DFT results

Calculations on PdCu3 (P63/mmc) with HSEsol yield a volume of 12.3 Å³ per atom. Experimentally, PdCu3 (P4/mmm) has a volume of 12.50 Å³/atom (diffraction). With OFR2, we obtain for Ge3As4 (Fd-3m) a volume of 22.0 Å³ per atom. With BLYP, we obtain for KZn2Cd2As3 (R-3m, rhombohedral) a density of states within about 0.2 eV of the Fermi level of 0.113 states/eV per atom. Calculations on AgAl4Si (R-3m, rhombohedral) with PET-OMat-S (machine-learned potential) yield an elastic constant C44 of 21.79 GPa, a Poisson's ratio (Hill average) of 0.350, a longitudinal speed of sound in a polycrystal of 5.386 km/s, a transverse speed of sound in a polycrystal of 2.589 km/s and an elastic Debye temperature of 327.6 K. Calculations on Pb2HfZrO6 (P1, triclinic) with PET-OMat-S (machine-learned potential) (remark: without LO-TO splitting) yield a highest zone-center phonon of 755 cm⁻¹. Calculations on Zn3Zr2TiN6 (P31m, trigonal) with PBEsol yield a hole mass (harmonic mean over directions) of 0.470 m_e, a shear modulus (Hill average) of 80.36 GPa, a Young's modulus (Hill average) of 211.5 GPa, a highest zone-centre vibration of the computed cell of 681.8 cm⁻¹, an energy of mixing from ZnZrN2 and ZnTiN2 in the P3m1 structure of 8.978 meV/atom and a Poisson's ratio (Hill average) of 0.316. With HSE06, we obtain for CoNiAg (I4mm, tetragonal) (remark: doubtful: the cell isn't fully relaxed) a density of states within about 0.2 eV of the Fermi level of 0.301 states/eV per atom, a spin polarisation near the Fermi level of -25.35 % and a largest spin moment on one atom of 2.026 μB. Calculations on LiCd2GaTe4 (I-42m, tetragonal) with PBEsol (remark: without LO-TO splitting) yield a highest zone-center phonon of 309 cm⁻¹. Calculations on SrLiSF (P4/nmm, tetragonal) with r²SCAN yield a formation energy of -2.79 eV per atom. With LDA, we obtain for calcium zinc oxysulfide (CaZnOS) (P63mc, hexagonal) (+0.75% strain applied along the [11-20] axis) a volume of 16.4 Å³ per atom. With HSE06, we obtain for Nb2Co (I4/mcm, tetragonal) (-3% isotropic strain within the (110) plane) a volume of 14.9 Å³ per atom. Calculations on Na2Pb2Se3 (C2/m, monoclinic) with r²SCAN yield a mean distance from the Na site to its 6 nearest neighbours of 3.111 Å. Calculations on Ba3Sr3Te2Se4 (C2, monoclinic) with optB88-vdW yield a hole mass (harmonic mean over directions) of 0.426 m_e. With r²SCAN, we obtain for BaTiAs2 (P63/mmc, hexagonal) (+1.2% isotropic strain within the (0001) plane) a lowest optical phonon at the zone centre (negative if imaginary) of 65.17 cm⁻¹. With HSE06, we obtain for HfNb3CN3 (Pm-3m, cubic) a volume of 10.9 Å³ per atom. With HSE06, we obtain for BaSiP2O8 (C2/m) a computed smallest direct gap of 7.462 eV.